First-principles data

Formula  Symmetry  Case  Functional  Remark  Result  expt.
Hf2Ti3ZrN6  P-3m1  -  DFT-LDA  -  density of electronic states g(E) within roughly 0.4 eV on either side of the Fermi level 0.393 states/eV per atom  -
ZrPdZnIn  Imm2  -  r2SCAN+D3(BJ)-ATM  -  density of electronic states g(E) within roughly 0.4 eV on either side of the Fermi level 0.349 states/eV per atom  -
Ba3Sc2ZrO9  P-3m1, #164  +4.5% biaxial strain parallel to (11-20)  DFT (PBEsol)  -  density of electronic states g(E) within roughly 0.4 eV on either side of the Fermi level 0.792 states/eV per atom; strain energy Es 38.96 meV atom⁻¹; half-trace of the in-plane stress tensor (compression negative) 8.847 GPa  -
VAu4  C2/m, #12  -  DFT-LDA  -  density of electronic states g(E) within roughly 0.4 eV on either side of the Fermi level 0.821 states/eV per atom; maximum local spin moment 1.901 μ_B  VAu4 (I4/m): ordered moment 1 μB (for V, pulsed-field magnetization)
La6P2Se3S  C2, #5  -  r2SCAN meta-GGA  -  density of electronic states g(E) within roughly 0.4 eV on either side of the Fermi level 0.462 states/eV per atom; highest zone-center phonon frequency of the computed cell 268.4 cm^-1; alloy formation enthalpy from the Immm parent compounds La3PSe2 and La3PS2 2.858 meV atom⁻¹  -
NbSi5C4Ge2  P3m1, #156  -  SCAN  -  density of electronic states g(E) within roughly 0.4 eV on either side of the Fermi level 0.274 states/eV per atom  -
FeRh2In  R-3m, #166  +1% biaxial strain parallel to (0001)  r2SCAN meta-GGA  not the ground state  density of electronic states g(E) within roughly 0.4 eV on either side of the Fermi level 0.600 states/eV per atom; highest zone-center phonon frequency of the computed cell 210.6 cm^-1; maximum local spin moment 3.564 μ_B; strain energy Es 3.076 meV atom⁻¹; half-trace of the in-plane stress tensor (compression negative) 3.270 GPa  -
Mg2InSc3Cu6  Immm, #71  -  HSE12s  -  density of electronic states g(E) within roughly 0.4 eV on either side of the Fermi level 0.479 states/eV per atom; alloy formation enthalpy from the Fm-3m parent compounds MgScCu2 and InScCu2 4.273 meV atom⁻¹  -